DFT results

BaAu₂SnSe₄ (P422)
functional: DFT-r2SCAN
ΔHf: -0.8 eV/atom

Hg₁₇Te₂ (P3̄m1)
functional: r2SCAN+rVV10
net magnetization: 0.0 Bohr magnetons per atom

SnGe₇Te₈ (R3m)
functional: r2SCAN+rVV10
G: 27 GPa
Young's modulus: 64 GPa

K₃VSe₄ (P2₁2₁2₁)
functional: DFT-HSE06
computed energy gap: 2.2 eV

Li₂Ni₂₃O₂₄ (R3̄m)
functional: r2SCAN+U
volume per atom: 9 Å³/atom

LaPd₃Ga₈ (Pm3̄m)
functional: DFT-r2SCAN
net magnetization: 0.0 Bohr magnetons per atom

ThCuAu₈ (Cmcm)
functional: DFT-r2SCAN
net magnetization: 0.0 Bohr magnetons per atom

GaAl₃B₅ (P3̄m1)
functional: DFT-r2SCAN
ρ_calc: 3.81 g/cc
formation energy ΔEcp relative to the most competing phases: 46 meV atom⁻¹
cohesive energy (E_coh): 4.96 eV/atom
N(EF): 0.16 per eV per atom

Sc₅ZrN₄(101̄8) (P6₃/mmc)
functional: r2SCAN+rVV10
surface energy σ: 2.2 J m-2

Ge₃Si₅ (Pmma)
functional: r2SCAN+rVV10
net magnetization: 0.0 Bohr magnetons per atom

Zr₈AgAl₂Pb₄N₄ (Pmm2)
functional: DFT-r2SCAN
volume per atom: 19 Å³/atom

CsTi₂₀N₂₄ (P3̄m1)
functional: DFT-r2SCAN
ρ_calc: 4.37 g/cc
formation energy ΔEcp relative to the most competing phases: 68 meV atom⁻¹
cohesive energy (E_coh): 6.36 eV/atom
N(EF): 0.32 per eV per atom

Ni₁₃Pt₈Si₂B₆ (Fm3̄m)
functional: DFT-r2SCAN
ρ_calc: 12.60 g/cc
formation energy ΔEcp relative to the most competing phases: 64 meV atom⁻¹
cohesive energy (E_coh): 5.56 eV/atom
N(EF): 0.58 per eV per atom

SrZnO2 (Pnma), ion: Mn2+
functional: a hybrid's calculation of manganese's light (HSE06 ΔSCF on r2SCAN+U's structure, scaled to measurement)
photon energy of Mn(II) emission: 2.11 eV

Sr7Cu24CdO32 (Cmmm)
functional: r2SCAN+U
largest atom-resolved magnetic moment: 0.63 Bohr magnetons
μ0M: 0.00 T

YPa₃N₄(001) (P4/nmm)
functional: DFT-PBEsol
electron work function: 1.7 eV